Simulation summary

1. CaPdRhGe2 [I-4m2, no. 119]: LDA V/N 17.3 Å^3/atom
2. BaAuZn2Sn [I4mm, no. 107]: r²SCAN+SOC V/N 24.0 Å^3/atom
3. Pb3HgSe2Te2 [R3m]: PET-MAD-S 1.6 (machine-learned potential) V/N 30.8 Å^3/atom
4. Ti2GeN [R-3m, no. 166]: r²SCAN V/N 13.0 Å^3/atom
5. body-centered tetragonal indium, +1.6% axial strain in the [110] direction: PET-OMat-S (machine-learned potential) V/N 27.5 Å^3/atom; vs measured: unstrained In (I4/mmm): volume = 26.02 Å³/atom (diffraction)
6. ZnGaAsS [R3m, no. 160], (0001) plane strained biaxially by +2.25%: PBEsol V/N 21.7 Å^3/atom
7. Li2MgZnAs2 [P-4m2, no. 115]: GAM V/N 19.9 Å^3/atom
8. antiperovskite Sr3NSb: LDA V/N 26.1 Å^3/atom
9. Sr2AsI [R-3m], +3% uniaxial strain along [1-100]: CHGNet 0.3.0+D3(BJ) (machine-learned potential) V/N 34.0 Å^3/atom
10. ZrNbTi2Ge2 [I4mm, no. 107]: HISS V/N 16.9 Å^3/atom
11. Rb3Cr3Se5S [Cm, no. 8]: MACE-MPA-0 (machine-learned potential) V/N 24.7 Å^3/atom
12. Cu2Sb-type MnAlGe [P4/nmm], +2% biaxial strain in the (110) plane: r²SCAN+rVV10 V/N 15.2 Å^3/atom; vs measured: unstrained MnAlGe (P4/nmm): volume = 15.15 Å³/atom (diffraction)